ZrAuZn₄ intermetallic (space group P6/mmm, no. 191), biaxially strained by -0.8% in the (112̄0) plane by DFT (PBEsol) -> near-Fermi-level density of states (DOS, window half-width ≈ 0.2 eV) 0.393 states/eV per atom, strain energy Es 1.433 meV/atom, mean in-plane stress σ∥ (positive = tensile) -1.915 GPa
hexagonal MnCoGe (space group P63/mmc) by HSE06 hybrid DFT -> near-Fermi-level density of states (DOS, window half-width ≈ 0.2 eV) 0.309 states/eV per atom, spin polarization near the Fermi level -20.71 %, maximum site-projected spin moment 3.973 Bohr magnetons; vs experiment: ordered moment = 2.4 μB (hexagonal Ni2In-type, for Mn, NMR)
Nb₃Ni intermetallic (space group Pm3̄n, no. 223) by r2SCAN meta-GGA -> near-Fermi-level density of states (DOS, window half-width ≈ 0.2 eV) 1.067 states/eV per atom
YNiB2 (space group Amm2) by HISS -> near-Fermi-level density of states (DOS, window half-width ≈ 0.2 eV) 0.312 states/eV per atom, mean magnitude of the group velocity on the Fermi surface 4.387 10⁵ m/s
Pt₅In intermetallic (space group P6̄2m, no. 189), biaxially strained by -1.6% in the (0001) plane by r2SCAN+SOC -> near-Fermi-level density of states (DOS, window half-width ≈ 0.2 eV) 0.836 states/eV per atom, strain energy Es 7.980 meV/atom, mean in-plane stress σ∥ (positive = tensile) -5.291 GPa
Hf2TiAlC4 (space group Pmmm) by DFT (PBEsol) -> near-Fermi-level density of states (DOS, window half-width ≈ 0.2 eV) 0.322 states/eV per atom, VRH shear modulus G 146.8 GPa, Hill Young's modulus EH 362.4 GPa, Poisson's ratio (Hill) 0.234, polycrystalline longitudinal sound velocity 6.895 km/s, aggregate shear-wave velocity VS 4.061 km/s
MoAs (space group P-6m2), -2% uniaxial strain along [0001] by rMS-RPBEl -> near-Fermi-level density of states (DOS, window half-width ≈ 0.2 eV) 0.455 states/eV per atom, mean magnitude of the group velocity on the Fermi surface 5.405 10⁵ m/s, polarization-averaged intraband plasma energy 4.963 eV, ωp (basal plane) 4.749 eV, bare c-axis plasma frequency ωp,c 5.365 eV, bulk resistivity × MFP, directional mean 12.38 10⁻¹⁶ Ω m²
HfZn3Ga3 (space group R-3m), on the lattice of VZn3Ga3 by r2SCAN meta-GGA -> near-Fermi-level density of states (DOS, window half-width ≈ 0.2 eV) 0.254 states/eV per atom
HfWSi (space group Fmmm) by r2SCAN meta-GGA -> near-Fermi-level density of states (DOS, window half-width ≈ 0.2 eV) 0.593 states/eV per atom, polarization-averaged intraband plasma energy 3.911 eV, bulk resistivity × MFP, directional mean 14.28 10⁻¹⁶ Ω m²
Ni₃Ag intermetallic (space group Pm3̄m, no. 221), with the lattice vectors of Ni₃In by r2SCAN+SOC -> near-Fermi-level density of states (DOS, window half-width ≈ 0.2 eV) 1.047 states/eV per atom, maximum site-projected spin moment 0.635 Bohr magnetons, largest orbital moment magnitude on any atom 0.061 Bohr magnetons
Co₃Al intermetallic (space group Fm3̄m, no. 225) by AM05 -> near-Fermi-level density of states (DOS, window half-width ≈ 0.2 eV) 1.258 states/eV per atom, mean magnitude of the group velocity on the Fermi surface 2.055 10⁵ m/s, spin polarization near the Fermi level -65.56 %, maximum site-projected spin moment 1.641 Bohr magnetons
PdAu₂ intermetallic (space group C2/m, no. 12) by DFT (PBEsol) -> near-Fermi-level density of states (DOS, window half-width ≈ 0.2 eV) 0.376 states/eV per atom
Ca4CuZn (space group P4/mmm) by HSEsol -> near-Fermi-level density of states (DOS, window half-width ≈ 0.2 eV) 0.749 states/eV per atom
TiTaMnNi intermetallic (space group F4̄3m, no. 216), with the lattice vectors of TiTaMnIr by HSE06 hybrid DFT -> near-Fermi-level density of states (DOS, window half-width ≈ 0.2 eV) 0.126 states/eV per atom, spin polarization near the Fermi level 20.49 %, maximum site-projected spin moment 1.167 Bohr magnetons
MoCu₄Al₃ intermetallic (space group P4/mmm, no. 123) by DFT-LDA -> near-Fermi-level density of states (DOS, window half-width ≈ 0.2 eV) 0.534 states/eV per atom
Sn3Ge2C (space group I-4m2), +2% uniaxial strain along [001], other dimensions held by optB88-vdW -> near-Fermi-level density of states (DOS, window half-width ≈ 0.2 eV) 0.142 states/eV per atom
Mg₂HfZrRh₄ intermetallic (space group P4/mmm, no. 123) by HSE06 hybrid DFT -> near-Fermi-level density of states (DOS, window half-width ≈ 0.2 eV) 0.165 states/eV per atom
Bi₃Sb₂S (space group P3̄m1, no. 164) by DFT-LDA -> near-Fermi-level density of states (DOS, window half-width ≈ 0.2 eV) 0.538 states/eV per atom, VRH shear modulus G 20.59 GPa, Hill Young's modulus EH 56.01 GPa, elastic stiffness coefficient c11 101.9 GPa, elastic stiffness coefficient c12 55.01 GPa, elastic stiffness coefficient c13 55.49 GPa
Sc₄PdAg₃ intermetallic (space group P4/mmm, no. 123) by HSE12s -> near-Fermi-level density of states (DOS, window half-width ≈ 0.2 eV) 0.645 states/eV per atom
TiNb4 (space group C2/m) by r2SCAN meta-GGA -> near-Fermi-level density of states (DOS, window half-width ≈ 0.2 eV) 1.376 states/eV per atom
AlB2-type ZrB2 (space group P6/mmm), +3% shear strain between [0001] and [1-100] by SCAN -> near-Fermi-level density of states (DOS, window half-width ≈ 0.2 eV) 0.104 states/eV per atom, strain energy Es 7.423 meV/atom, shear component of the stress tensor 7.774 GPa
manganese iridium boride Mn₂IrB₂ (space group Cmmm, no. 65) by DFT (PBEsol) -> near-Fermi-level density of states (DOS, window half-width ≈ 0.2 eV) 0.732 states/eV per atom, spin polarization near the Fermi level 11.69 %, VRH shear modulus G 159.2 GPa, Hill Young's modulus EH 401.2 GPa, maximum site-projected spin moment 1.690 Bohr magnetons, Poisson's ratio (Hill) 0.260
L12 Pt₃Al, under uniaxial strain of -2.25% in the [111] direction, other dimensions fixed by r2SCAN meta-GGA -> near-Fermi-level density of states (DOS, window half-width ≈ 0.2 eV) 0.624 states/eV per atom, mean magnitude of the group velocity on the Fermi surface 4.095 10⁵ m/s, strain energy Es 10.18 meV/atom, uniaxial stress (tension positive) -10.23 GPa
CaZn₃Al₄ intermetallic (space group P4/mmm, no. 123) by r2SCAN meta-GGA -> near-Fermi-level density of states (DOS, window half-width ≈ 0.2 eV) 0.287 states/eV per atom